Simulation summary

crystal & space group & system & observed & method & calculated minimum direct energy gap [eV] \\
\hline
Cs2SnI6 (cesium tin(IV) iodide) & Fm-3m & - & - & PBE0 & 1.84 \\
TlSe-type thallium indium ditelluride & - & based on the r²SCAN-rVV10 crystal structure & - & DD-RSH-CAM with spin-orbit coupling & 0.86 \\
defect chalcopyrite zinc thiogallate & - & r²SCAN-relaxed geometry & - & HSE06 with spin-orbit coupling & 3.51 \\
orthorhombic lanthanum scandate & Pnma & r²SCAN-relaxed geometry & band gap = 6.0 eV (onset of optical conductivity) & HSE & 5.85 \\